First-principles data

Calculations on orthorhombic YCrO3 (applied [100]–[001] shear of +3.6%) with mBJ (remark: not the ground state) yield a total magnetic moment per atom of 0.6 μ_B/atom. Calculations on trigonal Mn2AsBr [P3m1, no. 156] (under an applied pressure of 4 GPa) with HSE06 yield a highest spin moment of any atom of 3.938 Bohr magnetons. With PBEsol, we obtain for trigonal ordered Hf1.5Ti1.5C2 [P3m1, no. 156] an atomic volume of 14 A^3/atom. Calculations on cubic VZr [Pm-3m, no. 221] (ε_[001] = -1.2%, uniaxial) with PBE+rVV10L yield a total magnetic moment per atom of 0.0 μ_B/atom. With PBEsol+SOC, we obtain for an ultrathin sheet of VReS4 an EA of 4.6 eV. Calculations on hexagonal ordered W0.5Mo0.5Se2 [P-6m2, no. 187] with HSE03 yield a calculated lowest direct band-gap energy E_dir of 1.652 eV. Experiment gives W0.5Mo0.5Se2 (alloy, P63/mmc) a smallest direct gap of 1.6 eV (80 K, reflectance). With PET-OMat-S (machine-learned potential), we obtain for orthorhombic CaHfO3 [Pnma] (+1.5% biaxial strain in the (100) plane) a ΔE vs. the undeformed cell of 5.222 meV per atom and a mean in-plane stress σ_∥ (positive = tensile) of 4.203 GPa. With PBEsol, we obtain for tetragonal ordered Zn0.5Hg0.5S [P-4m2, no. 115] an atomic volume of 22 A^3/atom. With PBEsol, we obtain for CuAu-ordered Al0.5Ga0.5As [P-4m2, no. 115] (ε_biax = +1.5% in the (110) plane) an atomic volume of 23 A^3/atom. With r²SCAN, we obtain for an ultrathin sheet of VReSe4 (constrained to the VReS4 lattice) a directional harmonic mean hole mass ⟨1/m_h*⟩⁻¹ of 1.128 m_0. Calculations on Pb5HfCr4O15 [Cmm2] with PBE+U yield a total magnetic moment per atom of 0.0 μ_B/atom. With LDA, we obtain for trigonal AlBP2 [P-3m1, no. 164] a near-Fermi-level density of states (DOS, window half-width ≈ 0.2 eV) of 0.316 states/eV per atom. Calculations on an ultrathin sheet of ordered In0.375Ga0.625Se with HSE06@PBE yield a calculated lowest direct band-gap energy E_dir of 2.737 eV. With PBEsol, we obtain for an ultrathin sheet of ordered In0.5Ga0.5Se (uniaxial ε = -1% along the shortest lattice translation) (remark: doubtful) an ionization energy of 6.0 eV. With PBEsol, we obtain for TiSi3O8 [I-42d] (I212121 order) an atomic volume of 19 A^3/atom. Calculations on rhombohedral Li2TaNbO6 [R3, no. 146] (ε_biax = +2.25% in the (11-20) plane) with PBEsol yield a directional harmonic mean hole mass ⟨1/m_h*⟩⁻¹ of 1.769 m_0, a ΔE vs. the undeformed cell of 7.912 meV per atom and a mean in-plane stress σ_∥ (positive = tensile) of 5.524 GPa.